When orthorhombic W₂Ta(001) surface in Fmmm (thickness t = 20.3 Å) is calculated with PBEsol, the density of states within about 0.2 eV of the Fermi energy is 0.539 states/eV per atom.

We ran r2SCAN on rhombohedral Al₄CuPt in R-3m and found that its density of states within about 0.2 eV of the Fermi energy is 0.331 states/eV per atom.

We ran r²SCAN+rVV10 on orthorhombic Mo₂WNb(010) surface in Cmm2 (thickness t = 6.8 Å) and found that its density of states within about 0.2 eV of the Fermi energy is 0.904 states/eV per atom.

When rhombohedral Ba₂P(10-11) surface in R-3m (thickness t = 7.8 Å) is calculated with WC, the density of states within about 0.2 eV of the Fermi energy is 0.530 states/eV per atom.

We ran r2SCAN on hexagonal Nb₃TaN₄(11-20) surface in P-6m2 (thickness t = 5.9 Å) and found that its density of states within about 0.2 eV of the Fermi energy is 0.554 states/eV per atom.

When tetragonal Cu₂HfSc(110) surface in P4/mmm (thickness t = 6.8 Å) is calculated with r2SCAN, the density of states within about 0.2 eV of the Fermi energy is 1.083 states/eV per atom.

We ran r²SCAN+rVV10 on orthorhombic SnTi₃(001) surface in Cmcm (thickness t = 4.7 Å) and found that its density of states within about 0.2 eV of the Fermi energy is 1.766 states/eV per atom.

We ran PBEsol on tetragonal PbZnSc₂(110) surface in P4/mmm (thickness t = 4.9 Å) and found that its density of states within about 0.2 eV of the Fermi energy is 0.894 states/eV per atom.

We ran LDA on hexagonal SnTi₂(11-20) surface in P6₃/mmc (thickness t = 4.7 Å) and found that its density of states within about 0.2 eV of the Fermi energy is 1.308 states/eV per atom.

We ran PBEsol on hexagonal VNb₃N₄(11-20) surface in P-6m2 (thickness t = 4.4 Å) and found that its density of states within about 0.2 eV of the Fermi energy is 0.738 states/eV per atom.

We ran PBE+D3(BJ) on tetragonal SnCuO₂ in P4mm and found that its density of states within about 0.2 eV of the Fermi energy is 0.411 states/eV per atom and its mean Fermi speed is 3.535 10⁵ m/s.

When tetragonal Al₄CuRh(100) surface in I422 (thickness t = 6.0 Å) is calculated with PBE, the density of states within about 0.2 eV of the Fermi energy is 0.636 states/eV per atom.

We ran PBEsol on the (100) surface of D023 ZrAl3 in I4/mmm (4.0 Å film) and found that its density of states within about 0.2 eV of the Fermi energy is 0.666 states/eV per atom.

When a free-standing 2D crystal of trigonal TiSeTe in P3m1 (2 monolayers) is calculated with LDA, the density of states within about 0.2 eV of the Fermi energy is 0.438 states/eV per atom.

We ran PBE+D3 on a free-standing 2D crystal of triclinic AgSiF₆ in P-1 (1 layer thick) and found that its density of states within about 0.2 eV of the Fermi energy is 0.646 states/eV per atom.

When the (010) surface of Nb2AsP in Imm2 (6.9 Å film) is calculated with PBE, the density of states within about 0.2 eV of the Fermi energy is 0.601 states/eV per atom.

We ran PBEsol on trigonal Mn₂SrAs₂ in P-3m1 (remark: not the ground state) and found that its density of states within about 0.2 eV of the Fermi energy is 0.725 states/eV per atom, its spin polarization near the Fermi level is 2.20 % and its largest local spin magnetic moment μ_spin is 2.282 Bohr magnetons. Experiment gives Mn2SrAs2 (trigonal CaAl2Si2-type, P-3m1) an ordered moment of 3.6 μB (for Mn, neutron diffraction).

When WC-type niobium nitride(11-20) surface (thickness t = 5.9 Å) is calculated with PBEsol, the density of states within about 0.2 eV of the Fermi energy is 0.582 states/eV per atom.

When the (001) surface of tetragonal niobium digermanide (NbGe₂) in I4/mmm (thickness t = 17.0 Å) is calculated with r2SCAN, the density of states within about 0.2 eV of the Fermi energy is 0.296 states/eV per atom.

When orthorhombic VTaN₂(100) surface in Imm2 (thickness t = 7.1 Å) is calculated with r²SCAN+rVV10, the density of states within about 0.2 eV of the Fermi energy is 0.592 states/eV per atom.

We ran WC on orthorhombic SnSi₂CGe₂(100) surface in Imm2 (thickness t = 5.8 Å) and found that its density of states within about 0.2 eV of the Fermi energy is 0.305 states/eV per atom.

When the (010) surface of Hf4ZrN5 in Immm (9.0 Å film) is calculated with PBEsol, the density of states within about 0.2 eV of the Fermi energy is 0.422 states/eV per atom.

When orthorhombic TiGeSi(100) surface in Fdd2 (thickness t = 7.3 Å) is calculated with MS2, the density of states within about 0.2 eV of the Fermi energy is 0.719 states/eV per atom.

We ran PBE on MnP-type palladium monosilicide(001) surface (thickness t = 12.2 Å) and found that its density of states within about 0.2 eV of the Fermi energy is 0.399 states/eV per atom.